DFT results

Task: estimate the rVV10 result for C18H10Cl2O2S2 (P-1) (at 1 GPa).
Answer: volume 10.4 Å³/atom
In experiments on C18H10Cl2O2S2 (P-1) at ambient pressure, the volume is 11.20 Å³/atom (130 K, diffraction).

Q: What does r2SCAN+D3(BJ) give for TaWMo2S8 (Cm) (-1.2% biaxial strain in the (100) plane)?
A: The volume is 17.9 Å³/atom.

Q: What does DFT-PBEsol give for Pd3SrB (Imma)?
A: The volume is 17.7 Å³/atom.

Task: estimate the DFT-PBEsol result for B2 lanthanum antimonide.
Answer: volume 29.7 Å³/atom
When LaSb (Fm-3m) is measured, the volume is 33.93 Å³/atom (diffraction).

Task: estimate the DFT-r2SCAN result for In3Al2Sb3As2 (Cm) (-1% biaxial strain in the (001) plane).
Answer: volume 29.5 Å³/atom

Q: What does DFT (LDA) give for ZnMo2N (P6_3/mmc)?
A: The volume is 12.1 Å³/atom.

Q: What does DFT-PBEsol give for Na3TeF (Pm-3m) (+0.5% biaxial strain in the (001) plane)?
A: The volume is 20.4 Å³/atom.

Task: estimate the DFT-PBEsol result for SnAl2BaO6 (R-3).
Answer: volume 14.2 Å³/atom